BaN₃Sn (No. 221), under 6 GPa; GGA-PBE; lowest zone-center optical phonon frequency (negative if imaginary): 122.2 cm^-1
β-magnesium pyrophosphate (No. 12), (001) biaxial strain, ε_∥ = +1.6%, ε_⊥ = 0; GGA-PBEsol; average electron effective mass: 0.45 m₀
Ni4SiGe3 (Pm), -1% uniaxial strain along [010]; GGA-PBE; computed band gap E_g: 0.00 eV
ordered Ga₀.₂₅Al₀.₇₅N (No. 156), under uniaxial strain of +0.8% in the [0001] direction; r²SCAN; computed smallest direct gap: 3.821 eV [experiment: Ga0.25Al0.75N (alloy, P63mc): band gap = 5.2 eV (film, doped, 295 K, photoluminescence)]
Co6CrO8 (P-1); r²SCAN; highest spin moment of any atom: 2.680 Bohr magnetons
Co₄Fe₅Pd (No. 123), biaxial ε_∥ = -2%, (001) plane; EAM (force field); E(ε) − E(0): 2.398 meV per atom; half-trace of the in-plane stress tensor (compression negative): -1.335 GPa
AsGa₃Sb₂ (No. 119), (001) biaxial strain, ε_∥ = +3%, ε_⊥ = 0; PET-OMat-S+D3(BJ) (machine-learned potential); E(ε) − E(0): 17.42 meV per atom; half-trace of the in-plane stress tensor (compression negative): 3.231 GPa
FePt (No. 166), applied [0001]–[11̄00] shear of +4.5%; DFT-LDA; average DOS within approximately ±0.2 eV of the Fermi level: 0.852 states/eV per atom; average Fermi velocity: 4.162 10⁵ m/s; electron spin polarization in an energy window around E_F: -32.57 %; highest spin moment of any atom: 2.714 Bohr magnetons; E(ε) − E(0): 7.403 meV per atom; σ_shear: 3.822 GPa [experiment: unstrained FePt (CuAuI type, P4/mmm): ordered moment = 2.8 μB (for Fe, 300 K, ordered, moment parallel to c, neutron diffraction)]
HfO₆Pb₂Ti (No. 25), biaxial ε_∥ = -0.8%, (001) plane; MS2; average electron effective mass: 0.32 m₀
AuCu₃Sn₄ (No. 51), biaxial ε_∥ = +1%, (001) plane; r²SCAN; maximum first-shell Au–neighbour separation r_max: 2.932 Å; out-of-plane strain ε_⊥ for the (001) orientation: -0.963 %
ZrMoN2 (P-6m2), +0.75% biaxial strain in the (0001) plane; GGA-PBEsol; out-of-plane strain ε_⊥ for the (0001) orientation: -0.419 %
Hg₃Ta (No. 221); GGA-PBE; polycrystalline longitudinal sound velocity: 3.204 km s⁻¹; transverse acoustic velocity v_T in polycrystalline form: 1.579 km s⁻¹; Debye temperature Θ_D from the average sound velocity: 192.9 K
Cr₂Lu₃Si₃ (No. 63); GGA-PBE; atomic volume: 18.5 Å³ per atom
MoS₆TiZr, nanosheet; MACE-MPA-0 (machine-learned potential); heat of formation: -1.11 eV atom⁻¹
alpha-tin monoxide (No. 129), biaxial ε_∥ = -1.2%, (001) plane; PBE+D3(BJ); out-of-plane strain ε_⊥ for the (001) orientation: 0.681 %
hcp rhodium (No. 194), under 3 GPa; r²SCAN; atomic volume: 13.7 Å³ per atom [experiment: Rh (Fm-3m) at ambient pressure: volume = 13.75 Å³/atom (diffraction)]
LaNi₂Zn (No. 194); GGA-PBEsol; heat of formation: -0.35 eV atom⁻¹
La4PdNiO8 (C2/m); r²SCAN (remark: not the ground state; doubtful: it includes the strain energy of another functional's geometry); heat of formation: -2.78 eV atom⁻¹
osmium monosilicide (No. 194), initial structure: wurtzite; GGA-PBE (remark: doubtful); average DOS within approximately ±0.2 eV of the Fermi level: 0.470 states/eV per atom
HfPtSe₂Te₂, nanosheet; rSCAN (remark: doubtful); conduction band minimum below the vacuum level: 4.79 eV
Al₃Ga₂InN₆ (No. 8), under 16 GPa; GGA-PBE; atomic volume: 10.9 Å³ per atom
β-silicon nitride, biaxial ε_∥ = +1.6%, (112̄0) plane; HSE06@PBE; computed smallest direct gap: 5.806 eV [experiment: unstrained Si3N4 (c (cubic), Fd-3m): band gap = 4.8 eV]
O₆SrTi₃ (No. 155); GGA-PBE; average DOS within approximately ±0.2 eV of the Fermi level: 0.498 states/eV per atom; electron spin polarization in an energy window around E_F: 90.10 %; highest spin moment of any atom: 0.867 Bohr magnetons
zirconium nitride (No. 194), NiAs-type before relaxation; GGA-PBEsol; average DOS within approximately ±0.4 eV of the Fermi level: 0.366 states/eV per atom